First-principles data

At the MACE-MPA-0 (machine-learned potential) level, Ta2VN3 [P-62m] shows a bulk modulus B of 402 GPa.
At the r²SCAN level, Bi2Fe2Co2O9 [P21/c] shows a largest atomic spin magnetic moment of 4.050 μ_B.
At the HSE level, a nanosheet of Pb4SSeTe2 shows a calculated VBM–CBM gap of 0.84 eV.
According to DFT-LDA, LuIn3 [Pm-3m] (-1.2% biaxial strain parallel to (001)) (remark: doubtful) has a mean Fermi velocity ⟨vF⟩ of 7.203 10⁵ m/s.
At the SevenNet-l3i5 (machine-learned potential) level, copper aluminum disulfide [P63/mmc] shows an average volume per atom of 19.0 Å^3/atom. As measured, CuAlS2 (I-42d) has a volume of 18.38 Å³/atom (diffraction).
According to GFN1-xTB (tight binding), CSi5N8 [I-4] (remark: without LO-TO splitting) has a maximum zone-center phonon frequency (no LO-TO splitting) of 829 cm-1.
At the r2SCAN+D3(BJ) level, AuAsF4 [Cmmm] (remark: doubtful) shows a unit cell dimension a of 7.767 angstrom.
According to GGA-PBEsol, cubic strontium titanate [Pm-3m] (at a pressure of 12 GPa) has a total (electronic + ionic) dielectric constant of 170.6. Experimentally, SrTiO3 (cubic, Pm-3m) at ambient pressure has a static permittivity of 300.